First-principles data

Compound	Space group	Case	Method	Remark	Result	experiment
3C-SiC	F-43m	(1 1 0) surface plane, 4.7 Å film, hydrogen-capped	RPBE	-	ionization energy 5.10 eV	-
Ag2CuSn	P21/m	(0 1 0) surface plane, 4.6 Å film	DFT (PBE)	-	⟨d_NN⟩ 2.750 Å; film thickness t from the outermost nuclear positions 2.529 Å; shortest interatomic distance 2.658 Å	-
MoReS2Te2	Cm	sheet, 2 layers	r²SCAN+rVV10	doubtful	E_vac − E_F 3.83 eV	-
WMoSe4	P-6m2	under +3% of biaxial strain in the (0001) plane	HSE06@PBE	-	computed largest spacing between adjacent energy levels near the Fermi level 1.069 eV; computed HOMO-LUMO gap 1.069 eV	Mo0.5W0.5Se2 (monolayer, P63/mmc): optical gap 1.57 eV (monolayer, 300 K, photoluminescence)
c-BN	-	(1 1 0) surface plane, 12.8 Å film	DFT-LDA	-	EA 4.60 eV	BN (cubic, F-43m): electron affinity -0.3 eV
2H-CdI2	-	2D slab, 1 layer	PBE+D3(BJ)	-	cleaving energy 0.22 J m⁻²	-
TiTaAlC	P-3m1	(10-10) surface, 10.7 Å film	PET-OMat-S (machine-learned potential)	-	specific surface energy 2.67 J m⁻²	-
Sb3Ga3P2As4	Cm	-	DFT (PBEsol)	-	cell volume per atom 23.4 Å³/atom	-
CdZnTe2	P3m1	Cu substituting for Cd (site 3 of 3), 1 in 9	PET-OMAD-S (machine-learned potential)	-	energy of substitution 0.88 eV	-
SnGeSeTe	Cm	(0 1 0) surface plane, 10.4 Å film	DFT (PBE)	-	EA 4.01 eV	-
WMo3Co4	P-6m2	-	r2SCAN meta-GGA	-	spin polarization P close to the Fermi level -20.50 %	-
CaSi	-	(001)-cut slab, about 8 Å thick, with La for the outermost Ca	DFT (PBEsol)	-	E_vac − E_F 2.66 eV	-
BaYbPBr	R3m	(11-20) surface plane, 8.9 Å film	DFT (PBE)	-	⟨d_NN⟩ 2.879 Å; film thickness t from the outermost nuclear positions 6.994 Å; shortest interatomic distance 2.758 Å	-
BaSrTi2O6	Imm2	-	B3LYP	doubtful: it includes the strain energy of another functional's geometry	energy of mixing ΔE_mix (reference states: BaTiO3 and SrTiO3, both in space group Amm2) 11.82 meV per atom	-
MgNiF4	Cmmm	-	MACE-MPA-0 (machine-learned potential)	without LO-TO splitting	ω_max(Γ) 501 1/cm	-
Zn2Al3	Immm	-	PET-MAD-S 1.6 (machine-learned potential)	-	G_VRH 29.50 GPa; isotropic Young's modulus in the Voigt–Reuss–Hill (VRH) scheme 77.18 GPa	-
zincblende InP	-	In-site Hg (HgIn), 1 in 16	MACE-MPA-0+D3(BJ) (machine-learned potential)	-	energy of substitution 0.77 eV	-
MgZnO2	R-3m	Zn-site In (InZn), under +1% of biaxial strain in the (0001) plane ({111} on the underlying cubic axes), 1 in 7	r2SCAN meta-GGA	doubtful: it includes the strain energy of another functional's geometry	energy of substitution 2.09 eV	-
MnAsO3	R3m	(11-20) surface, 8.2 Å film	PET-OMat-S (machine-learned potential)	-	specific surface energy 0.50 J m⁻²	-
NaAlAsI	Fmmm	(1 1 0) surface plane, 14.7 Å film	HSE06@PBE	-	EA 3.40 eV	-
CuO	-	(101)-cut slab, about 10 Å thick, with Se for the outermost O	RPBE+D3	-	DOS near E_F (about ±0.2 eV) 0.502 states/eV per atom	-
BC8 Ge	-	(1 1 0) surface plane, 7.4 Å film, hydrogen-capped	rSCAN	-	ionization energy 4.67 eV	-
zincblende CdO	-	-	vdW-DF	-	cell volume per atom 17.8 Å³/atom	CdO (Fm-3m): volume 12.94 Å³/atom (diffraction)
brownmillerite Ba2In2O5	-	neutral In vacancy (VIn) (4-fold site), 36-atom cell	DFT (PBEsol)	-	mean radial displacement of the defect's first coordination shell (positive outward) 0.465 Å; maximum host-atom displacement 1.317 Å	-
ZrTiS4	P-3m1	neutral H interstitial, 24-atom cell	rVV10	-	computed HOMO-LUMO gap 0.000 eV	-
Ga4ScAl3O12	P1	-	MACE-MPA-0 (machine-learned potential)	-	formation energy per atom -2.63 eV per atom	-
rhombohedral BiI3	R-3	-	HSE06+D3(BJ)	-	computed band-gap energy 2.99 eV	band gap 1.7 eV
hexagonal close-packed Ti	-	-	DFT (PBEsol)	-	DOS near E_F (about ±0.4 eV) 1.270 states/eV per atom	-
InSe	R3m	2D slab, 2 layers	PBE+D4	-	ionization energy 5.73 eV	-
OsAgS3	R3c	Os-site Ru (RuOs), 1 in 6	DFT (PBE)	-	lattice parameter a 6.284 Å; unit-cell edge length c 15.98 Å; avg. dopant–NN distance (6 neighbors) 2.415 Å; relative change in volume per atom 0.087 %	-
Si4GeC3	P-43m	-	DFT (PBEsol)	-	cell volume per atom 12.7 Å³/atom	-
InAl3O6	R3	Sn substituting for Al (site 3 of 3), 1 in 12	DFT (PBEsol)	-	energy of substitution 6.26 eV	-